compound & symmetry & system & functional & remark & top zone-centre optical mode [cm-1] & lab value \\
\hline
monoclinic InScBN$_{3}$ & Cm & - & PET-OMAD-S+D3(BJ) (machine-learned potential) & without LO-TO splitting & 914 & - \\
tetragonal BaSrTi$_{2}$O$_{6}$ & P4mm & +2.4% uniaxial strain parallel to [100] & PBE & without LO-TO splitting & 766 & - \\
A15 Mo3Os & Pm-3n & +2.4% biaxial strain in the (001) plane & r2SCAN & without LO-TO splitting & 254 & - \\
MoSSe & - & sheet, biaxially strained in plane by +1% & PBE & without LO-TO splitting & 424 & - \\
zinc-blende InP & F$\bar{4}$3m & +3% (001) biaxial strain, out-of-plane dimension fixed & PBE+D3(BJ) & without LO-TO splitting & 274 & InP (F-43m): highest zone-centre phonon = 304 cm⁻¹ (at room temperature, by Raman scattering, on a single crystal) \\
CsCl-type AgCd & - & - & r2SCAN & without LO-TO splitting & 130 & - \\
trigonal CdZnSSe & P3m1 & - & PBEsol & without LO-TO splitting & 278 & - \\
orthorhombic La$_{2}$ScTi & Pmm2 & - & PET-OMat-S (machine-learned potential) & without LO-TO splitting & 149 & - \\
GaSbPAs & R3m & - & PBEsol & without LO-TO splitting & 368 & - \\
hexagonal TlCuAl$_{2}$O$_{4}$ & P$\bar{6}$m2 & - & SevenNet-l3i5 (machine-learned potential) & without LO-TO splitting & 758 & - \\
rhombohedral Cu$_{3}$TeS$_{3}$Cl & R3m & biaxially strained by +0.5% in the (11$\bar{2}$0) plane & PBE & without LO-TO splitting & 331 & unstrained Cu3TeS3Cl (R3m): highest zone-centre phonon = 359 cm⁻¹ (powder, Raman) \\
LiSrHfBiO6 & F-43m & - & PBEsol & without LO-TO splitting & 831 & - \\